Calculated properties

Ge3C (P-3m1)
functional: DFT (PBEsol)
softest optical mode frequency at q = 0 (negative if unstable): 51.06 cm⁻¹

TaP (I41md), -1.6% biaxial strain in the (001) plane
functional: r2SCAN+SOC
energy relative to the unstrained structure: 10.70 meV atom⁻¹
average in-plane stress (σ_xx + σ_yy)/2 (tensile > 0): -6.859 GPa

WRh2 intermetallic (Cmcm)
functional: r2SCAN meta-GGA
softest optical mode frequency at q = 0 (negative if unstable): 91.50 cm⁻¹

Fe3Al (Fm-3m)
functional: HSE06 hybrid DFT
softest optical mode frequency at q = 0 (negative if unstable): 175.0 cm⁻¹

β-ZrBaF6, under biaxial strain of -1.5% in the (001) plane
functional: mBEEF
energy relative to the unstrained structure: 2.562 meV atom⁻¹
average in-plane stress (σ_xx + σ_yy)/2 (tensile > 0): -1.604 GPa

Ti2Mg intermetallic (I4/mmm)
functional: r2SCAN meta-GGA
E_form: 0.02 eV/atom

hafnium selenide (HfSe2) (R-3m), at 2 GPa
functional: HSE06+D3
theoretical E_g (direct): 2.137 eV
observed: HfSe2 (1T, P-3m1) at ambient pressure: smallest direct gap 2.02 eV (reflectivity)

indium gallium telluride (InGaTe3) (Cmc21)
functional: r2SCAN+D3(BJ)-ATM
theoretical E_g (direct): 0.912 eV

scandium silver zirconium sulfide (ScAgZrS4) (Imma)
functional: r2SCAN meta-GGA
crystallographic density D_x: 3.997 g/cm3
mean nearest-neighbor separation: 2.523 angstrom
cell parameter a: 7.588 angstrom
b-axis lattice constant: 7.593 angstrom
length of lattice vector c: 10.74 angstrom
mean Zr-site bond distance (CN = 6): 2.577 angstrom

radium silver chloride (RaAg2Cl6) (Immm)
functional: vdW-DF-cx
E_form: -1.19 eV/atom

BiCdMgLi2Sb (Pmm2), shear strain of +3.6% between the [001] and [100] directions
functional: HSE06 hybrid DFT
softest optical mode frequency at q = 0 (negative if unstable): 49.73 cm⁻¹

SrBiSbSnO6 (R3)
functional: B1WC
theoretical VBM–CBM gap: 3.38 eV

Mg4CuGa intermetallic (I422), under biaxial strain of -3% in the (100) plane
functional: DFT (PBEsol)
remark: doubtful
energy relative to the unstrained structure: 6.122 meV atom⁻¹

calcium zinc oxide (Ca2ZnO3) (Immm)
functional: HSE06 hybrid DFT
E_form: -2.45 eV/atom

FeCo4Mn intermetallic (P6/mmm), -2.4% axial strain in the [0001] direction
functional: MEAM (force field)
energy relative to the unstrained structure: 6.131 meV atom⁻¹
longitudinal stress in uniaxial tension (+) or compression (−): -7.450 GPa

Ga7P4N3 (R3m)
functional: DFT (PBEsol)
volume per atom: 16.2 Å³/atom

La3PS2 (Immm)
functional: DFT (PBEsol)
bulk modulus B_0: 86 GPa

CaZrGeO5 (C2/c), -1.6% biaxial strain in the (001) plane
functional: HSE06+BSE
index of refraction at 589 nm (excitons included): 2.008

YAg intermetallic (Cmcm)
functional: PET-OMAD-S (machine-learned potential)
E_form: -0.32 eV/atom
observed: YAg (Pm-3m): formation enthalpy -53.6 kJ/mol

V3Cr2W7 intermetallic (Immm), under biaxial strain of +2.4% in the (100) plane
functional: DFT (PBEsol)
remark: without LO-TO splitting
ω_max(Γ): 303 cm⁻¹

PbGeSeTe (R3m)
functional: PET-MAD-S 1.6 (machine-learned potential)
elastic modulus C44: 22.03 GPa
Voigt-Reuss-Hill Poisson ratio ν_VRH: 0.248
polycrystalline longitudinal sound velocity: 2.704 km s⁻¹
polycrystalline shear wave velocity: 1.566 km s⁻¹
Θ_D (elastic): 167.4 K

NbNiAl2 intermetallic (Pmmn), in the unit cell of NbNiCu2
functional: HSE06 hybrid DFT
mean density of states in a window of roughly ±0.2 eV centred on E_F: 0.431 states/eV per atom

Ta2AuAl intermetallic (I4/mmm)
functional: DFT-LDA
volume per atom: 16.2 Å³/atom

LaTiNiAs2 (I-4m2)
functional: PBEsol+DMFT
theoretical VBM–CBM gap: 0.00 eV